DFT results

## ZrSi2N4 in P-3m1
r²SCAN results
density: 4.28 g/cm³
energy above competing phases: 258 meV/atom
cohesive energy: 6.07 eV/atom

## Al3GaIn4P8 in P1, Si at the P position
r2SCAN+rVV10, against HSE06's band edges results
defect's acceptor level, above the valence-band top: 0.49 eV
defect's deepest level, from the nearer band edge: 0.49 eV
peak energy of the acceptor's emission: 1.74 eV
defect's classical barrier to capture: 5.87 eV

## Ba4Lu2ScHO7I2 in I4mm
r²SCAN results
theoretical least direct gap: 3.84 eV

## Mo2NbCrO10 in Pmn2_1
r2SCAN+U results
formation energy: -2.27 eV/atom

## TiTaCo3Ga in P3m1
r2SCAN, from the Fermi surface results
mean plasma frequency: 1.73 eV

## AlNiLa(101) slab in Pnma
RPBE results
adsorption energy of whole N2 in RPBE: -0.73 eV

## CuTiHf(10-13) slab in P6_3/mmc
r²SCAN results
work function: 3.71 eV

## In3AsTe3 in I-43m
r2SCAN+rVV10 results
shear modulus: 17 GPa
Young's modulus: 45 GPa

## Bi7Rb3O9Te3 in P6_3
DD-RSH-CAM with r2SCAN's spin-orbit coupling results
theoretical band gap: 2.26 eV

## SbC2N2F5(111) slab in Cmcm
r2SCAN+rVV10 results
surface energy: 0.12 J/m2

## Sr23CdSi8O40 in P4
r²SCAN results
bulk modulus: 56 GPa

## Cu2S3 in C2
r2SCAN+rVV10 results
bulk modulus: 83 GPa

## TiSe2S in P21/m
HSE06 results
theoretical least direct gap: 0.89 eV
theoretical band gap with spin-orbit coupling: 0.86 eV

## In2Cu2Ba3O5Se2(001) slab in I4/mmm
r²SCAN results
remark: may be polar
surface energy: 1.03 J/m2

## Pb2BaTeSe2 in P-3m1
DD-r2SCANH with spin-orbit coupling results
excess of the least direct gap over the band gap by DD-r2SCANH: 0.00 eV

## Cr8Al7TlSb8O48 in Cmm2
r2SCAN+U results
remark: the magnetic order is undecided
magnetic moment: 0.22 μB/atom

## CoTi2Te4 in P2/c
r²SCAN results
volume: 23.8 Å³/atom

## Au4PtBa in P6/mmm
r²SCAN results
density: 14.38 g/cm³
cohesive energy: 4.04 eV/atom
states at Fermi level: 0.226 per eV per atom

## AlAuMnO4 in P2/c
r2SCAN+U results
formation energy: -1.98 eV/atom

## Mg3Zn5Pt4O16 in P2/m, start: r²SCAN
G0W0 from r2SCAN results
least direct gap by G0W0 from r2SCAN: 3.02 eV
excess of the least direct gap over the band gap by G0W0 from r2SCAN: 0.02 eV

## Y3La5O12 in Pm
HSE06 results
formation energy: -3.57 eV/atom

## Cd4Te2SeS in R3m
r2SCAN+rVV10 results
magnetic moment: 0.00 μB/atom

## Rh3FeMn2Sb2 in P-4m2
r²SCAN results
shear modulus: 73 GPa
Young's modulus: 193 GPa

## Ti2La5O12 in C2/m
r²SCAN results
formation energy: -3.52 eV/atom

## Hf4Au3Na5O12 in P-62m
the study of doping limits (r2SCAN, against HSE06's band edges) results
n-type doping limit below the conduction-band bottom: 2.74 eV

## PbHfO3 in Pnma
r²SCAN results
volume: 15.0 Å³/atom
measured: PbHfO3 (Pbam): volume = 14.12 Å³/atom (diffraction)

## PbFCl-type lead fluoroiodide
r2SCAN+rVV10 results
theoretical least direct gap: 2.14 eV

## Sn6HgPbCa20As6Se18 in P-3m1
r2SCAN+rVV10 results
volume: 26.1 Å³/atom

## Ca4(CN2)N2 in P2/m, (11-2) surface
r²SCAN results
remark: on (11−2), next to Ca and N
energy of H2's fragments side by side in r2SCAN: -1.58 eV

## Ga2NiYLa in Cmcm
r²SCAN results
density: 6.56 g/cm³
cohesive energy: 4.18 eV/atom
states at Fermi level: 0.864 per eV per atom

## Sn7Cs8TeI8O48 in P3
r²SCAN results
shear modulus: 21 GPa
Young's modulus: 56 GPa

## BaSc2Te4 in Pnma
r2SCAN+rVV10 results
magnetic moment: 0.00 μB/atom